Calculated properties

| crystal | symmetry | case | method | remark | result | observed |
|---|---|---|---|---|---|---|
| BaCaMnSe3 | Cmcm | - | r2SCAN+rVV10 | has imaginary modes | most negative phonon frequency -17 cm^-1; upper limit of the phonon spectrum 265 cm^-1; highest zone-center longitudinal optical phonon frequency 265 cm^-1 | - |
| Bi2TeO6 | P2_1/c | holes | r2SCAN+SOC | The holes are so heavy that they may hop rather than move in bands, which the calculation assumes | S (300 K, doping 1e+18 cm⁻³) 797 μV/K; S (300 K, doping 1e+19 cm⁻³) 599 μV/K; S (300 K, doping 1e+20 cm⁻³) 402 μV/K; S (300 K, doping 1e+21 cm⁻³) 210 μV/K | - |
| WCl4 | P-1 | - | r2SCAN+U+rVV10 | - | average phonon frequency of the W atoms 129 cm^-1; average phonon frequency of the Cl atoms 202 cm^-1 | - |
| C10H10CuN6O6 | P-1 | - | r2SCAN+rVV10 | - | upper limit of the phonon spectrum 3247 cm^-1; highest zone-center longitudinal optical phonon frequency 3247 cm^-1; DOS-weighted average phonon frequency ω_av 996 cm^-1; Debye temperature θ_D from the average phonon frequency 1911 K; largest frequency gap in the phonon band structure 1408 cm^-1; zero-point energy (ZPE) 185.2 meV per atom | - |
| LaAgSb2 | P4/nmm | - | PBEsol+SOC | - | ρ_a(300 K) 20 micro-ohm cm; c-axis resistivity at 300 K 160 micro-ohm cm | - |
| calcium metagermanate wollastonite | - | holes | r2SCAN+SOC | The holes are so heavy that they may hop rather than move in bands, which the calculation assumes | S (600 K, doping 1e+18 cm⁻³) 793 μV/K; S (600 K, doping 1e+19 cm⁻³) 594 μV/K; S (600 K, doping 1e+20 cm⁻³) 396 μV/K; S (600 K, doping 1e+21 cm⁻³) 200 μV/K | - |
| Ba2CoF6 | Cmce | - | r2SCAN+U | - | mean force-constant self-term for Ba 114 N/m; mean force-constant self-term for Co 210 N/m; mean force-constant self-term for F 75 N/m | - |
| PZT 75/25 | Cm | - | r2SCAN | signs depend on the cell's orientation | linear electro-optic coefficient r11 12.2 pm/V; linear electro-optic coefficient r42 -10.4 pm/V; linear electro-optic coefficient r23 -5.79 pm/V; linear electro-optic coefficient r33 -5.26 pm/V; linear electro-optic coefficient r62 3.46 pm/V; linear electro-optic coefficient r53 2.62 pm/V | - |
| tricobalt nitride | P6_322 | at a temperature of 300 K | r2SCAN | metallic, and in good metals electrons carry most of the heat; the lattice part leaves out scattering by electrons, so may be too high | a-axis κ_ph within one 100 nm crystallite 7.0 W/m-K; lattice contribution to the thermal conductivity along b within one grain of size 100 nm 7.0 W/m-K; intragrain lattice thermal conductivity along c for a grain size of 100 nm 9.3 W/m-K | - |
| PbS | Cmcm | - | HSE06 | - | electronic dielectric constant 11.5; optical refractive index 3.40; birefringence 0.607; optical reflectivity at photon energies below E_g 0.297; electronic part of the polarisability (α_el) 9.59 Å³ per formula unit | PbS (Fm-3m): electronic permittivity 17 (infrared refractive index), refractive index 4.1 (bulk) |
| lacunar spinel GeV4S8 | - | - | r2SCAN | - | DOS-weighted average phonon frequency ω_av 249 cm^-1; Debye temperature θ_D from the average phonon frequency 478 K; largest frequency gap in the phonon band structure 18 cm^-1; zero-point energy (ZPE) 46.4 meV per atom; c_V(298 K) 0.533 kJ/(kg K) | - |
| laurionite-type barium hydroxide iodide | - | electron carriers | HSE06+SOC | - | maximum power factor divided by relaxation time at 300 K with a Seebeck coefficient magnitude of at least 100 μV/K 5.4 ×10¹⁰ W/(m K² s) | - |
| filled skutterudite YbFe4P12 | - | - | r2SCAN | - | nearest-neighbour bond length d(Fe–P) 2.24 Å; nearest-neighbour bond length d(Yb–P) 2.97 Å | - |
| ZnNi3O7 | R-3 | - | r2SCAN+U | - | vibrational Helmholtz energy A_vib at 50 K 83 meV per atom; vibrational Helmholtz energy A_vib at 100 K 82 meV per atom; vibrational Helmholtz energy A_vib at 200 K 77 meV per atom; vibrational Helmholtz energy A_vib at 298 K 66 meV per atom; vibrational Helmholtz energy A_vib at 600 K -1 meV per atom; vibrational Helmholtz energy A_vib at 1000 K -143 meV per atom | - |
| CoMnAlO4 | P4_122 | at a temperature of 300 K | r2SCAN+U | - | median free path ℓ of the phonons that carry heat 88 nm; v_median of heat-carrying phonons 4.4 km s⁻¹; median heat-carrier lifetime 17 ps | - |
| lithium iron(II) phosphate | Cmcm | - | r2SCAN+U | - | upper limit of the phonon spectrum 1149 cm^-1; highest zone-center longitudinal optical phonon frequency 1148 cm^-1; DOS-weighted average phonon frequency ω_av 463 cm^-1; Debye temperature θ_D from the average phonon frequency 887 K; largest frequency gap in the phonon band structure 296 cm^-1; zero-point energy (ZPE) 86.0 meV per atom | - |